DFT results

[r²SCAN+D3(BJ)] In8Te3Se3S2 (Pm), +1% biaxial strain in the (001) plane: longest distance from Se to its first shell of neighbours = 2.698 Å, strain normal to the (001) plane = -0.795 %
[rev-vdW-DF2] Pb4 S2 Se1 Te1 (Pmm2, No. 25), under 2 GPa pressure: longest distance from Te to its first shell of neighbours = 3.072 Å, change in volume = -5.040 %
[PBEsol] CuAu-I ordered InGaAs₂, (001)-plane biaxial strain: +1.6%: theoretical band gap = 0.00 eV; vs experiment: Ga0.5In0.5As (alloy, F-43m): band gap = 0.72 eV (polycrystal, 300 K, direct, n = 5e16 to 2.5e18 cm-3, photoconductivity)
[PBE] InNbC2 (P63mc): mean distance to the nearest neighbour = 2.062 Å, lattice constant a = 3.563 Å, lattice constant c = 11.38 Å
[PBEsol] wurtzite cadmium telluride (remark: without LO-TO splitting): highest zone-center phonon frequency = 144 cm-1; vs experiment: CdTe (F-43m): highest zone-centre phonon = 141 cm⁻¹ (Raman scattering)
[r2SCAN] N2 Ta1 V1 (P3m1, No. 156), -3% axial strain in the [0001] direction: density of states within about 0.4 eV of the Fermi level = 0.527 states/eV per atom, uniaxial stress, positive in tension = -18.91 GPa
[PET-OMat-S (machine-learned potential)] Mn1 O2 Zn1 (Pmc2₁, No. 26): bulk modulus = 114 GPa
[rev-vdW-DF2] L12 Pt₃Zn (Pm-3m, No. 221): volume = 15.0 Å³/atom; vs experiment: volume = 14.75 Å³/atom (diffraction)
[CHGNet 0.3.0 (machine-learned potential)] Mg3Lu (Pm-3m): volume = 24.6 Å³/atom
[LAK] chalcopyrite magnesium silicon nitride (I-42d, No. 122): theoretical smallest direct gap = 4.731 eV; vs experiment: MgSiN2 (Pna21): smallest direct gap = 6.35 eV (film, optical transmittance)
[PBEsol] Cd3 Se4 Sn1 (Cmmm, No. 65): formation energy = -0.47 eV/atom
[PBE+D3(BJ)] Al2 B1 Ga1 N4 (P-6m2, No. 187), under 2 GPa pressure: lattice constant a = 3.042 Å, lattice constant c = 11.34 Å, density = 3.482 g/cm³, mean distance to the nearest neighbour = 1.757 Å, shortest distance from Al to its first shell of neighbours = 1.757 Å, longest distance from Al to its first shell of neighbours = 1.757 Å
[PET-MAD-S 1.6 (machine-learned potential)] As2 In5 N1 P2 (R3m, No. 160): volume = 24.5 Å³/atom
[PBEsol] K1 Se2 Ti1 (R3m, No. 160), (0001)-plane biaxial strain: -3%: lattice constant a = 3.622 Å, lattice constant c = 23.30 Å, density = 4.608 g/cm³, mean distance to the nearest neighbour = 2.719 Å, shortest distance from Se to its first shell of neighbours = 2.578 Å, longest distance from Se to its first shell of neighbours = 2.584 Å
[LDA] Hg5 S1 Te4 (R3m, No. 160): density of states within about 0.2 eV of the Fermi level = 0.048 states/eV per atom
[MS2] LaAg (Pm-3m): volume = 27.1 Å³/atom; vs experiment: volume = 26.58 Å³/atom (diffraction)
[HSE06@PBE] HfZrO4 (P-4m2), at 9 GPa: theoretical band gap = 6.26 eV
[PBEsol] C1 Hf1 Hg1 O1 (P3m1, No. 156): density = 10.12 g/cm³, mean distance to the nearest neighbour = 2.026 Å, lattice constant a = 3.603 Å, lattice constant c = 5.944 Å, mean distance from the Hf site to its 4 nearest neighbours = 2.107 Å
[WC] Co1 Cu1 Ru2 (Pmm2, No. 25): theoretical band gap = 0.00 eV
[LDA] C1 Ge3 Si2 Ta2 (Cmm2, No. 35), under 8 GPa pressure: density of states within about 0.4 eV of the Fermi level = 0.398 states/eV per atom
[PBE] nickel disilicide (Fm-3m, No. 225), (111)-plane biaxial strain: +2% (remark: without LO-TO splitting): highest zone-center phonon frequency = 315 cm-1
[LDA] NbSe2, sheet (remark: without LO-TO splitting): highest zone-center phonon frequency = 298 cm-1
[rSCAN] Mo2 S1 Se2 Te1 (P3m1, No. 156): mean electron effective mass = 0.57 m_e
[PBE] Hf1 O6 Pb1 Sr2 (I4/m, No. 87): volume = 14.6 Å³/atom
[PBE] Co1 P1 W1 (Pnma, No. 62), +1.5% [100]/[010] shear strain: mean distance to the nearest neighbour = 2.251 Å, shortest distance from W to its first shell of neighbours = 2.383 Å, longest distance from W to its first shell of neighbours = 3.094 Å
[PBEsol] S8 Ti3 Zr1 (P-4m2, No. 115): formation energy = -1.24 eV/atom
[LDA] TiP (P-6m2): net magnetic moment = 0.20 μB/atom
[SevenNet-0 (machine-learned potential)] Al2 Mo5 Ru1 (P-4m2, No. 115), (110)-plane biaxial strain: +1.6%: volume = 15.5 Å³/atom
[PBEsol] C11b tungsten disilicide, (001)-plane biaxial strain: -2.4%: volume = 12.9 Å³/atom; vs experiment: unstrained WSi2 (I4/mmm): volume = 13.48 Å³/atom (diffraction)
[LDA] C5 Ge3 Si5 Sn3 (P3m1, No. 156) (remark: doubtful: it includes the strain energy of another functional's geometry): formation energy = 0.42 eV/atom
[MACE-MPA-0+D3(BJ) (machine-learned potential)] LaPIn2O6 (P-3m1): bulk modulus = 124 GPa
[SCAN] Ge1 Hf1 Rh1 (P-62m, No. 189), under 2 GPa pressure: density of states within about 0.2 eV of the Fermi level = 0.571 states/eV per atom